{"compound": "C5H10N2NiO8", "space_group": "P-1", "system": "under 2 GPa pressure", "method": "r²SCAN+rVV10", "largest local magnetic moment (spin contribution) [μ_B]": 1.706}
{"compound": "Ba3GaO", "space_group": "Pm-3m", "method": "MN12-SX", "computed bandgap energy [eV]": 0.0}
{"compound": "Pb3O4", "space_group": "Pbam", "system": "+0.5% [100] uniaxial strain", "method": "PBEsol", "hole effective mass (harmonic mean over directions) [m₀]": 0.442, "energy relative to the unstrained structure [meV per atom]": 0.073, "σ_uniaxial (tensile > 0) [GPa]": 0.281}
{"compound": "Hg2SSe", "space_group": "I41/amd", "method": "PBEsol", "average volume per atom [Å^3/atom]": 22}
{"compound": "ZnSnSb2", "space_group": "I-42d", "system": "-1% isotropic strain within the (110) plane", "method": "MACE-MPA-0 (machine-learned potential)", "energy relative to the unstrained structure [meV per atom]": 1.562, "mean biaxial stress (tension positive) [GPa]": -0.778}
{"compound": "RuIrCo6", "space_group": "Pmm2", "method": "BEEF-vdW", "magnetic moment [μ_B/atom]": 1.1}
{"compound": "Y6Ir4AgAu", "space_group": "I4/mmm", "system": "on the lattice of Y6Cu4AgAu", "method": "HSE06", "density of states within about 0.4 eV of the Fermi energy [states/eV per atom]": 0.517}
{"compound": "Ti2CuAl", "space_group": "Pmmm", "method": "r²SCAN+rVV10", "density of states within about 0.2 eV of the Fermi energy [states/eV per atom]": 0.780}
{"compound": "Au3Cd", "space_group": "I4/mmm", "system": "+2% uniaxial strain along [110]", "method": "BEEF-vdW", "density of states within about 0.2 eV of the Fermi energy [states/eV per atom]": 0.296, "average vF [10⁵ m/s]": 13.48, "energy relative to the unstrained structure [meV per atom]": 1.183, "σ_uniaxial (tensile > 0) [GPa]": 0.908}
{"compound": "Mg5NiIn", "space_group": "P4/mmm", "system": "-0.75% isotropic strain within the (001) plane", "method": "r2SCAN", "a-axis length [Å]": 4.439, "c-axis length [Å]": 7.164, "volumetric mass density [g/cm3]": 3.470, "mean nearest-neighbour distance [Å]": 2.768, "min. In–1NN distance [Å]": 3.095, "longest center-to-vertex distance in the In coordination polyhedron [Å]": 3.139}
{"compound": "NaLiRaSnS4", "space_group": "I-4", "method": "PBEsol", "E_f [eV/atom]": -1.2}
{"compound": "Pt4CoAl5", "space_group": "P4/mmm", "system": "cell parameters taken from Rh4CoAl5", "method": "LDA", "computed bandgap energy [eV]": 0.0}
{"compound": "VSTe", "space_group": "I212121", "method": "PBEsol", "magnetic moment [μ_B/atom]": 0.3}
{"compound": "YMn2Sn2", "space_group": "I4/mmm", "method": "r2SCAN", "remark": "not the ground state", "magnetic moment [μ_B/atom]": 1.6}
{"compound": "C22H8S6", "space_group": "P-1", "method": "PBEsol+D3(BJ)", "average volume per atom [Å^3/atom]": 11, "experimental value": "volume = 12.17 Å³/atom (298 K, diffraction)"}
{"compound": "Mn5Co3B8", "space_group": "Cm", "method": "r2SCAN", "remark": "doubtful: the average over energy may be far from the value at the Fermi level itself, and can even change the other way", "density of states within about 0.4 eV of the Fermi energy [states/eV per atom]": 0.450}
{"compound": "Cd3Zn2Te4Se", "space_group": "Cm", "method": "r2SCAN", "average volume per atom [Å^3/atom]": 31}
{"compound": "PtO2", "space_group": "Pa-3", "system": "-2.4% biaxial strain in the (111) plane", "method": "r2SCAN", "average volume per atom [Å^3/atom]": 10}
{"compound": "Sn4ZnTe5", "space_group": "R-3m", "method": "PET-OMat-S (machine-learned potential)", "single-crystal elastic constant C11 [GPa]": 44.34, "single-crystal elastic constant C12 [GPa]": 42.77, "single-crystal elastic constant C13 [GPa]": 32.76, "single-crystal elastic constant C33 [GPa]": 59.64, "single-crystal elastic constant C44 [GPa]": 9.15}
{"compound": "HgZn3Se3Te", "space_group": "R3m", "method": "PET-OMAD-S (machine-learned potential)", "arithmetic mean of the Voigt and Reuss shear moduli [GPa]": 21.75, "Hill-averaged Young's modulus [GPa]": 57.63, "single-crystal elastic constant C11 [GPa]": 87.05, "single-crystal elastic constant C12 [GPa]": 39.07, "single-crystal elastic constant C13 [GPa]": 35.17, "single-crystal elastic constant C33 [GPa]": 102.0}
{"compound": "MnFeGe", "space_group": "Pmmn", "method": "PBEsol+DMFT", "computed bandgap energy [eV]": 0.0}
{"compound": "Nb3W2Mo3", "space_group": "Immm", "system": "+1% isotropic strain within the (001) plane", "method": "HSE06", "computed bandgap energy [eV]": 0.0}
{"compound": "GeI2", "space_group": "P63mc", "system": "cell parameters taken from GeAt2", "method": "r²SCAN+rVV10", "hole effective mass (harmonic mean over directions) [m₀]": 1.566}
{"compound": "TaNbSe", "space_group": "P4mm", "method": "r²SCAN+D3(BJ)", "volumetric mass density [g/cm3]": 10.43, "mean nearest-neighbour distance [Å]": 2.714, "a-axis length [Å]": 3.374, "c-axis length [Å]": 9.867, "average of the 5 shortest interatomic distances from the Se site [Å]": 2.693}